First-principles data

Formula  Symmetry  Case  Functional  Volume [Å³/atom]  experiment
PtS2  Fd-3m  -  PET-OMAD-S+D3(BJ) (machine-learned potential)  19.3  PtS2 (P-3m1): volume = 18.26 Å³/atom (diffraction)
LuNi4Ga  F-43m  -  HSE12s  13.1  -
LiBa4B3N6  Im-3m  -  PET-OMat-S+D3(BJ) (machine-learned potential)  17.3  -
SrPt2B2N  I4/mmm  at 5 GPa  r2SCAN  12.8  -